crystal  space group  case  method  remark  result  experiment
YSc2AlN4  R3m, rhombohedral  -  PET-OMAD-S (machine-learned potential)  -  lowest optical phonon at the zone centre (negative if imaginary) 118.2 cm⁻¹; mean lattice thermal conductivity at 300 K 8.999 W/(m K); lattice thermal conductivity across the c axis at 300 K 9.654 W/(m K); lattice thermal conductivity along the c axis at 300 K 7.689 W/(m K); mean lattice thermal conductivity at 300 K with a single isotope of each element 9.001 W/(m K)  -
Si5C2Ge3  R3m  at 2 GPa  MACE-MPA-0 (machine-learned potential)  -  lowest optical phonon at the zone centre (negative if imaginary) 50.08 cm⁻¹  -
ReMoS4  Amm2, orthorhombic  -  LDA (VWN)  -  density of states within about 0.2 eV of the Fermi level 0.523 states/eV per atom  -
δ-hafnium mononitride  -  uniaxial strain ε = -2.4% along [111]  PBEsol+SOC  -  density of states within about 0.2 eV of the Fermi level 0.286 states/eV per atom; mean Fermi velocity 11.01 10⁵ m/s; energy relative to the unstrained cell 7.065 meV/atom; uniaxial stress, positive in tension -8.283 GPa  -
LiInO2  I-42d  -  r2SCAN meta-GGA  -  electron effective mass 0.34 m_e  -
MgAcGeBr  R-3m, rhombohedral  0.5 GPa  DD-PBE0  -  calculated smallest direct gap 1.599 eV  -
Ta2CrMn2Fe  C2/m, monoclinic  -  DFT-LDA  -  magnetic moment 0.41 μB/atom  -
PtZnIn2  P63/mmc, hexagonal  -  PET-OMAD-S (machine-learned potential)  -  lowest optical phonon at the zone centre (negative if imaginary) 33.96 cm⁻¹  -
NiAuBi2  P-3m1, trigonal  -  GGA-PBEsol  -  volume 21.9 Å³/atom  -
Ti3Cu2NiGaAl2  Amm2, orthorhombic  -  r2SCAN+rVV10  -  density of states within about 0.2 eV of the Fermi level 0.566 states/eV per atom  -
ZnSiSb2  I-42d  -  r2SCAN meta-GGA  -  electron effective mass 0.16 m_e  -
PtRh3  Cmmm, orthorhombic  cell parameters taken from PtPd3  GGA-PBEsol  without LO-TO splitting  highest zone-center phonon 210 cm-1  -
Cs2BiOF5  I4mm, tetragonal  -  GGA-PBEsol  -  electron effective mass 1.23 m_e  -
Cu2GeSSe2  Cmc21, orthorhombic  under biaxial strain of -1.2% in the (010) plane  MACE-MPA-0 (machine-learned potential)  -  energy relative to the unstrained cell 1.884 meV/atom; mean in-plane stress, positive in tension -1.196 GPa  -
tetragonal molybdenum dioxide  -  -  PBEsol+DMFT  -  largest lasting moment of a d shell in the paramagnet 1.633 μB; largest instantaneous moment of a d shell 2.122 μB  -
SrCdZnSi2  I-4m2, tetragonal  -  HSE12s  -  density of states within about 0.2 eV of the Fermi level 0.130 states/eV per atom  -
In2AlP2As  I-4m2, tetragonal  -  r2SCAN meta-GGA  -  lattice constant a 4.113 Å; lattice constant c 17.48 Å; density 4.420 g/cm³; mean distance to the nearest neighbour 2.490 Å; shortest distance from Al to its first shell of neighbours 2.409 Å; longest distance from Al to its first shell of neighbours 2.409 Å  -
barium hexafluorostannate  Cmme, orthorhombic  -  r2SCAN meta-GGA  -  volume 14.7 Å³/atom  -
ordered Hg0.25Zn0.75Te  Amm2, orthorhombic  -  DFT-LDA  -  volume 28.3 Å³/atom  -
CdZnSe2  P63mc  -  HSE06 hybrid DFT  -  calculated band gap 1.71 eV  CdZnSe2 (alloy, F-43m): band gap 2.1 eV (experimental value quoted from Adachi's 2009 compilation)
MgCdPt2In2  P-4m2, tetragonal  under biaxial strain of -2% in the (001) plane  GGA-PBEsol  doubtful  energy relative to the unstrained cell 5.993 meV/atom  -
ZrAg5Ga  P4/mmm, tetragonal  -  SCAN+rVV10  -  formation energy 0.14 eV/atom  -
YScAl2N4  R3m, rhombohedral  under biaxial strain of -0.8% in the (10-10) plane  r2SCAN meta-GGA  -  strain normal to the (10-10) plane 0.552 %  -
Al4P3N  P-43m, cubic  -  GGA-PBEsol  -  Vickers hardness (empirical estimate) 8.245 GPa; longitudinal speed of sound in a polycrystal 8.299 km/s; transverse speed of sound in a polycrystal 4.611 km/s; elastic Debye temperature 590.4 K  -
indium vanadate  F-43m, cubic  -  r2SCAN meta-GGA  -  formation energy -2.10 eV/atom  -
La2SSe2  Immm, orthorhombic  -  r2SCAN meta-GGA  -  electron effective mass 0.70 m_e  -
Ti2MoRu  Fm-3m, cubic  -  HSE06 hybrid DFT  -  formation energy -0.43 eV/atom  -
HfTiMnRh  P4mm, tetragonal  -  GGA-PBEsol  without LO-TO splitting  highest zone-center phonon 322 cm-1  -
Ni3ZnC  Pm-3m, cubic  under biaxial strain of +0.8% in the (001) plane  GGA-PBEsol  -  lowest optical phonon at the zone centre (negative if imaginary) 142.8 cm⁻¹  -
Mg3Cu2Tl  P4/mmm, tetragonal  -  WC  -  density of states within about 0.2 eV of the Fermi level 0.286 states/eV per atom  -
MoGaOBr4  C2, monoclinic  -  rVV10  -  magnetic moment 0.14 μB/atom  -
FeS  P4/nmm  -2% uniaxial strain along [100]  rVV10  -  lowest optical phonon at the zone centre (negative if imaginary) 242.3 cm⁻¹  -